First-principles data

Cu2CoSnSe4 (Fmm2) | PET-OMat-S (machine-learned potential) | V/N: 23.2 Å^3/atom [experiment: Cu2CoSnSe4 (I-42m): volume = 22.72 Å³/atom (diffraction)]
tetragonal HfCoNiSi2 (I-4m2), +1.5% (100) biaxial strain | DFT (r2SCAN) | total magnetic moment per atom: 0.22 μB per atom
BaSrTi2O6 (Fm-3m), -2% biaxial strain in the (111) plane | DFT (PBEsol) | length of lattice vector a: 7.813 Å | ρ: 5.807 g cm⁻³ | average distance from each atom to its closest neighbor: 2.109 Å | minimum first-shell distance around Ti: 1.953 Å | largest Ti–ligand distance in the first coordination shell: 1.954 Å | ε_⊥ (normal to the (111) plane): 1.240 %
CoNiGeSi (Pmn21) | MACE-MPA-0 (machine-learned potential) | ΔH_f: -0.40 eV per atom
hexagonal HfZrWC (P-6m2), at the lattice parameters of HfTiWC | DFT (PBE) | average DOS within approximately ±0.2 eV of the Fermi level: 0.826 states/eV per atom
orthorhombic Pb2ZrGeO6 (Amm2), Amm2 ordered phase, 50% dissimilar pairs | LAK (remark: doubtful: it includes the strain energy of another functional's geometry) | ΔH_f: -2.24 eV per atom
rhombohedral In3Al2As2Sb3 (R3m), +1% (0001) biaxial strain | PET-OMat-S (machine-learned potential) | strain energy E_s: 1.757 meV per atom | mean in-plane stress σ_∥ (positive = tensile): 0.895 GPa
rhombohedral SnGe (R-3m), uniaxial [11-20] strain of +0.75% | DFT (PBE) | length of lattice vector a: 4.391 Å | unit-cell parameter c: 21.47 Å | ρ: 5.290 g cm⁻³ | average distance from each atom to its closest neighbor: 2.595 Å | minimum first-shell distance around Ge: 2.501 Å | largest Ge–ligand distance in the first coordination shell: 2.695 Å
cubic BaCuInH6 (F-43m) | revTPSS (remark: doubtful: it includes the strain energy of another functional's geometry) | ΔH_f: 0.02 eV per atom
tetragonal Ca2SbF (P4/mmm) | SevenNet-0 (machine-learned potential) | bulk modulus B: 43 GPa
monoclinic Cu4SiCO6 (C2) | DFT (PBE) | V/N: 14.6 Å^3/atom
trigonal In5AlSb6 (P3m1) | DFT (PBE) | V/N: 35.4 Å^3/atom
trigonal SrInAs (P3m1) | DFT (r2SCAN) | theoretical minimum direct band gap: 0.730 eV
orthorhombic HfTiO4 (Pmn21), at 6 GPa | PET-MAD-S 1.6 (machine-learned potential) | V/N: 11.2 Å^3/atom
rhombohedral Mn2Ni4HgSi (R-3m) | SevenNet-l3i5 (machine-learned potential) | bulk modulus B: 70 GPa
monoclinic Sc2AlN3 (C2/m) | PET-OMAD-S (machine-learned potential) (remark: without LO-TO splitting) | highest-frequency Γ mode without LO–TO splitting: 744 cm-1